ZnH4C4O4 (C2): theory against experiment

Volume: calculated: r²SCAN 10.5 Å³/atom; MACE-MPA-0 (machine-learned potential) 11.43 Å³/atom; GGA-PBEsol 10.73 Å³/atom; GGA-PBE 11.41 Å³/atom | measured: 10.35 Å³/atom (293 K, diffraction)